Simulation summary

ilmenite-type MnGeO3 [R-3], -1% biaxial strain in the (0001) plane by SevenNet-0 (machine-learned potential) -> volume per atom 11 Å³ per atom; vs measured: unstrained MnGeO3 (Pbca): volume = 12.20 Å³/atom (diffraction)
Y$_2$WMoSi$_2$C [Cm, monoclinic], uniaxial [001] strain of -2% by SOGGA11 -> volume per atom 18 Å³ per atom
Ti$_2$CrZn [P4/mmm, tetragonal] by r²SCAN -> volume per atom 15 Å³ per atom
Ba$_3$SiO [Pm$\bar{3}$m, cubic] by LDA -> volume per atom 29 Å³ per atom
Mn$_3$CoPt$_4$ [C2/m, monoclinic] by GGA-PBEsol (remark: not the ground state) -> volume per atom 14 Å³ per atom
ordered MoTe$_{1.75}$Se$_{0.25}$ [Cm, monoclinic], (100) plane strained biaxially by -1.2% by r2SCAN+rVV10 -> volume per atom 25 Å³ per atom
Ge$_3$Se$_2$S [Amm2, orthorhombic], (001) plane strained biaxially by -1.6% by r2SCAN+rVV10 -> volume per atom 23 Å³ per atom
ordered Ga$_{0.625}$Al$_{0.375}$Se$_{0.625}$S$_{0.375}$ [P3m1, trigonal], under an applied pressure of 4.5 GPa by PET-OMat-S+D3(BJ) (machine-learned potential) -> volume per atom 21 Å³ per atom
Ca2GeO4 [P21/c] by r²SCAN -> volume per atom 13 Å³ per atom; vs measured: Ca2GeO4 (Pnma): volume = 14.46 Å³/atom (295 K, diffraction)
CrFeRhGe [F$\bar{4}$3m, cubic] by r²SCAN -> volume per atom 13 Å³ per atom
In$_7$Te$_{10}$ [R32, rhombohedral], (0001) plane strained biaxially by +0.75% by r²SCAN -> volume per atom 38 Å³ per atom; vs measured: unstrained In7Te10 (R32): volume = 35.52 Å³/atom (diffraction)
Sr2FeCuO4 [C2/m], at 3 GPa by r²SCAN -> volume per atom 14 Å³ per atom
BaBi$_2$Sc$_2$Se$_7$ [R32, rhombohedral] by r²SCAN -> volume per atom 42 Å³ per atom
Hg$_3$Zn$_3$Se$_4$Te$_2$ [P3m1, trigonal], (0001) plane strained biaxially by +2% by Stillinger-Weber (force field) -> volume per atom 28 Å³ per atom
Ni$_2$Al$_3$ [I4/mmm, tetragonal], uniaxial [100] strain of -1.2% by N12 -> volume per atom 12 Å³ per atom
Hf$_6$SnBi$_2$ [P$\bar{6}$2m, hexagonal] by r²SCAN -> volume per atom 23 Å³ per atom
Cu$_6$AlGe [P4/mmm, tetragonal] by r2SCAN+rVV10 -> volume per atom 12 Å³ per atom
Mo$_2$Ag$_2$CuAl$_3$ [P4mm, tetragonal] by r²SCAN -> volume per atom 15 Å³ per atom
ordered Mg$_{0.5}$Zn$_{0.5}$S$_{0.25}$Se$_{0.5}$Te$_{0.25}$ [Amm2, orthorhombic] by r²SCAN -> volume per atom 25 Å³ per atom
SrMnSn [P4/nmm], at 0.5 GPa by GGA-PBEsol -> volume per atom 26 Å³ per atom; vs measured: SrMnSn (P4/nmm) at ambient pressure: volume = 28.01 Å³/atom (diffraction)
Ba2CaTaSe6 [C2/m] by r²SCAN -> volume per atom 29 Å³ per atom
ordered Ga$_{0.2}$Al$_{0.8}$N [Imm2, orthorhombic] by N12 -> volume per atom 10 Å³ per atom
Ga$_4$Al$_2$N$_3$AsP$_2$ [R3, rhombohedral], (0001) plane strained biaxially by +0.8% by r²SCAN -> volume per atom 16 Å³ per atom
Ti$_4$MnPd$_3$ [P4/mmm, tetragonal] by GGA-PBEsol -> volume per atom 14 Å³ per atom
Ti3SbO2 [P-3m1], at 12 GPa by r2SCAN+SOC -> volume per atom 12 Å³ per atom
W$_2$Mo$_2$CrN$_5$ [P3m1, trigonal], under an applied pressure of 10 GPa by r²SCAN -> volume per atom 10 Å³ per atom
SnSiTe$_3$ [P$\bar{3}$1m, trigonal], (0001) plane strained biaxially by +0.75% by r2SCAN+rVV10 -> volume per atom 32 Å³ per atom
CrAu$_6$In [P4/mmm, tetragonal], non-spin-polarized by r²SCAN -> volume per atom 17 Å³ per atom
TaMo$_2$N$_3$ [R32, rhombohedral] by r²SCAN -> volume per atom 10 Å³ per atom
NbAg7 [Fm-3m] by HISS -> volume per atom 18 Å³ per atom
Hg3SSe2 [P3m1] by GAM -> volume per atom 31 Å³ per atom
Sc$_4$SeTe$_2$ [R$\bar{3}$m, rhombohedral], (11$\bar{2}$0) plane strained biaxially by -0.5% by PET-OMat-S (machine-learned potential) -> volume per atom 24 Å³ per atom